[AM05] ordered Cs0.5K0.5AsF6 [P-1]: direction-averaged hole mass mh (harmonic mean) = 6.830 m₀
[GGA-PBEsol] Zn3S2Se [P3m1], biaxially strained by +3.6% in the (0001) plane: lattice constant a = 3.994 angstrom, c-axis length = 18.48 angstrom, volumetric mass density = 4.413 g cm⁻³, average nearest-neighbor distance ⟨dNN⟩ = 2.361 angstrom, shortest Zn–X distance (X in the first shell) = 2.323 angstrom, longest Zn–neighbour distance in the first coordination sphere = 2.447 angstrom
[EAM (force field)] TaWNi6 [P-6m2]: lowest q = 0 optical phonon frequency ν_opt (minus sign if imaginary) = 46.41 cm⁻¹
[GGA-PBE] Bi2FeAlO6 [R3], +2% uniaxial deformation along [0001]: magnetic moment per atom = 0.50 Bohr magnetons per atom
[r²SCAN] rock-salt InN [Fm-3m]: ν_VRH = 0.254, polycrystalline longitudinal sound velocity = 6.266 km/s, transverse elastic wave velocity in the polycrystal = 3.599 km/s, θD^el = 510.5 K [lab value: InN (wurtzite, P63mc): Debye temperature 660 K (calorimetric, calorimetry)]
[PBE0] ordered Sc0.5Al0.5N [P4/mmm], at 6 GPa: theoretical minimum vertical band gap = 2.512 eV
[GGA-PBE] ordered Ba0.5Ca0.5SnO3 [P4/mmm] (remark: doubtful): direction-averaged hole mass mh (harmonic mean) = 2.095 m₀
[r²SCAN] MgAl [P4/mmm]: electronic density of states near the Fermi level (within about 0.2 eV) = 0.378 states/eV per atom, average electron speed at the Fermi level = 12.07 10⁵ m/s, G_VRH = 37.41 GPa, aggregate Young's modulus Y (VRH) = 93.13 GPa, elastic stiffness coefficient c11 = 112.0 GPa, elastic stiffness coefficient c12 = 26.58 GPa
[PET-OMat-S (machine-learned potential)] TiSi2O6 [C222], -1.6% uniaxial deformation along [010]: V/N = 15.9 Å3/atom
[SCAN] ScLuAl2S6 [P21/c]: direction-averaged hole mass mh (harmonic mean) = 0.671 m₀
[GGA-PBE] W6Ir5Pt [Pmm2]: V/N = 15.1 Å3/atom
[MACE-MPA-0 (machine-learned potential)] titanium trialuminide (TiAl3) [Pm-3m], cell parameters taken from HfAl3: polycrystalline longitudinal sound velocity = 6.400 km/s, transverse elastic wave velocity in the polycrystal = 3.826 km/s, θD^el = 491.3 K [lab value: unstrained TiAl3 (I4/mmm): Debye temperature 681 K (single crystal, 295 K, from elastic constants, ultrasonic velocities)]